{"compound": "Mg3Hg3Se5S", "space_group": "Cm", "system": "+0.5% biaxial strain in the (001) plane", "method": "GGA-PBE", "effective mass of electrons [m₀]": 0.05}
{"compound": "beta-Ag3SI", "method": "GGA-PBE", "theoretical density [g/cm³]": 6.447, "average distance from each atom to its closest neighbor [Å]": 2.702, "a-axis lattice constant [Å]": 4.991, "shortest Ag–X distance (X any atom) [Å]": 2.495, "experiment": "density 6.86 g/cm³ (β, single crystal, measured density), a = 4.89 Å (diffraction)"}
{"compound": "TaNbN", "space_group": "P31m", "method": "BLYP", "near-Fermi-level density of states (DOS, window half-width ≈ 0.2 eV) [states/eV per atom]": 0.374}
{"compound": "YSc2AlN4", "space_group": "I-4m2", "method": "PET-MAD-S 1.6 (machine-learned potential)", "enthalpy of formation [eV per atom]": -1.8}
{"compound": "tetragonal LaCuOSe", "space_group": "P4/nmm, no. 129", "system": "-2.4% biaxial strain parallel to (001)", "method": "r2SCAN+D3(BJ)", "average volume per atom [Å3/atom]": 17, "experiment": "unstrained LaCuOSe (P4/nmm): volume 18.19 Å³/atom (diffraction)"}
{"compound": "SnHfSiO6", "space_group": "P2", "system": "-2% biaxial strain in the (001) plane", "method": "HSE06@PBE", "calculated energy gap [eV]": 5.2}
{"compound": "monoclinic ordered W0.5Mo0.5Se0.75Te1.25", "space_group": "Pm, no. 6", "system": "uniaxial strain ∥ [010]: +1%", "method": "PBE+D3(BJ)", "a-axis lattice constant [Å]": 6.123, "lattice constant b [Å]": 3.430, "c [Å]": 12.98, "theoretical density [g/cm³]": 8.741, "average distance from each atom to its closest neighbor [Å]": 2.657, "minimum first-shell coordination distance d_min of Se [Å]": 2.531}
{"compound": "monoclinic Sb4FeAl7O18", "space_group": "P2, no. 3", "method": "PBE+U", "enthalpy of formation [eV per atom]": -2.7}